| crystal | space group | case | lab value | functional | remark | result |
|---|---|---|---|---|---|---|
| K2CdFCl3 | Immm | - | - | PBEsol | - | formation energy per atom -1.9 eV per atom |
| LaAg2InO4 | P-3m1 | - | - | r²SCAN | - | formation energy per atom -1.7 eV per atom |
| Nb4C2SnS | P-6m2 | - | - | r²SCAN | - | near-Fermi-level density of states (DOS, window half-width ≈ 0.2 eV) 0.418 states/eV per atom |
| chalcopyrite CdGeAs2 | I-42d | - | - | rSCAN | - | mean atomic volume 25 Å³/atom |
| Mg2CdZnSe4 | P-4m2 | under biaxial strain of +2% in the (110) plane | - | MACE-MPA-0 (machine-learned potential) | - | mean atomic volume 27 Å³/atom |
| Ga2SbBi | P-4m2 | - | - | r²SCAN | - | a 4.409 angstrom; unit-cell parameter c 6.252 angstrom; theoretical density 6.424 g cm⁻³; nearest-neighbor distance averaged over all atoms 2.689 angstrom; average distance d_avg from Ga to the 4 nearest atoms 2.703 angstrom |
| Hf4TiS6Se4 | P3m1 | +1% [1-100] uniaxial strain | - | PET-OMat-S+D3(BJ) (machine-learned potential) | - | energy difference ΔE with respect to the unstrained lattice 0.804 meV atom⁻¹; uniaxial tensile stress (negative in compression) 1.151 GPa |
| MgCdZn2Se4 | I-42m | - | - | MGGAC | - | hole conductivity effective mass (directional harmonic mean) 0.439 m_e |
| Ca2RhAl3 | R-3m | - | - | r²SCAN | - | ρλ along the c-axis 15.98 10⁻¹⁶ Ω m² |
| LuFCl2 | C2/c | - | - | r²SCAN | - | a 8.720 angstrom; lattice parameter b 5.691 angstrom; unit-cell parameter c 6.669 angstrom; theoretical density 5.640 g cm⁻³; nearest-neighbor distance averaged over all atoms 2.433 angstrom; interaxial angle β in the conventional cell 109.5 degrees |
| MgMn3STe3 | Amm2 | - | - | PET-OMat-S (machine-learned potential) | not the ground state | mean atomic volume 30 Å³/atom |
| Pt5Au | P4/mmm | at a pressure of 15 GPa | - | r²SCAN | - | near-Fermi-level density of states (DOS, window half-width ≈ 0.2 eV) 1.337 states/eV per atom |
| AsNbO4 | I4_1/a | - | - | SevenNet-0 (machine-learned potential) | without LO-TO splitting | highest optical phonon frequency at Γ 722 1/cm |
| Ca2AuGa | Fm-3m | - | - | HSE06 | - | theoretical energy gap 0.0 eV |
| Ga2At3 | I4_1/amd | under biaxial strain of +0.75% in the (110) plane | - | HSE06 | - | energy difference ΔE with respect to the unstrained lattice 0.322 meV atom⁻¹; mean in-plane normal stress in the tension-positive convention 0.181 GPa |
| Ag3PO4 | P-3m1 | +0.5% [11-20] uniaxial strain | unstrained Ag3PO4 (P-43n): volume = 13.68 Å³/atom (diffraction) | PET-OMAD-S (machine-learned potential) | - | mean atomic volume 14 Å³/atom |
| Sr2As2O2TeSe2 | C2/m | - | - | PBEsol | doubtful: the cell and its end members may not have kept one structure | alloy formation enthalpy from the C2/m parent compounds Sr2As2O2Te3 and Sr2As2O2Se3 15.66 meV atom⁻¹ |
| rhombohedral BiFeO3 | R3c | - | ordered moment = 3.7 μB (perovskite, for Fe, neutron diffraction) | LAK | - | largest local magnetic moment (spin contribution) 4.021 Bohr magnetons |
| K5AuCl4 | C2/m | - | - | PBEsol | - | transverse wave speed c_T in a polycrystalline solid 1.776 km s⁻¹; Debye temperature Θ_D from the average sound velocity 186.3 K |
| beta-Ga2O3 | - | - | volume = 10.44 Å³/atom (273 K, diffraction) | GFN1-xTB (tight binding) | - | mean atomic volume 11 Å³/atom |
| Sr2GaO4 | I4/mmm | - | - | SevenNet-0 (machine-learned potential) | - | formation energy per atom -2.3 eV per atom |
| CsRbK2ZnP2 | R3m | - | - | PET-OMat-S (machine-learned potential) | - | lowest optical phonon frequency at Γ (imaginary shown as negative) 36.94 1/cm |
| TiZrSn2P2 | P4mm | - | - | r²SCAN | - | mean atomic volume 20 Å³/atom |
| YIr2Zn | R3m | - | - | HSE06 | - | mean atomic volume 19 Å³/atom |
| NbW3Se7Te | P3m1 | - | - | r2SCAN+D3(BJ) | without LO-TO splitting | highest optical phonon frequency at Γ 320 1/cm |
| Sr2SnO2Se2 | C2/m | - | - | r²SCAN | - | mean atomic volume 22 Å³/atom |
| Heusler ScCo2Sn | - | - | volume = 14.81 Å³/atom (diffraction) | PET-OMat-S (machine-learned potential) | - | mean atomic volume 15 Å³/atom |
| LiC2O2 | C2/m | under biaxial strain of +2% in the (010) plane | - | PBEsol | without LO-TO splitting | highest optical phonon frequency at Γ 1819 1/cm |
| Al4N3P | P3m1 | in the unit cell of Ga4N3P | - | HSE06 | - | near-Fermi-level density of states (DOS, window half-width ≈ 0.2 eV) 0.024 states/eV per atom |
| Pt2CuAl | P4/mmm | - | - | TPSS | - | mean atomic volume 14 Å³/atom |
| BaMg2Cu2 | I4/mmm | - | - | PET-OMat-S (machine-learned potential) | - | elastic constant C44 20.50 GPa; isotropic Poisson ratio (VRH) 0.315; longitudinal wave velocity of the polycrystalline aggregate 3.630 km s⁻¹; transverse wave speed c_T in a polycrystalline solid 1.885 km s⁻¹; Debye temperature Θ_D from the average sound velocity 218.2 K |
| TlGeGaF6 | P3 | in the unit cell of TlSnGaF6 | - | r²SCAN | doubtful | theoretical energy gap 5.1 eV |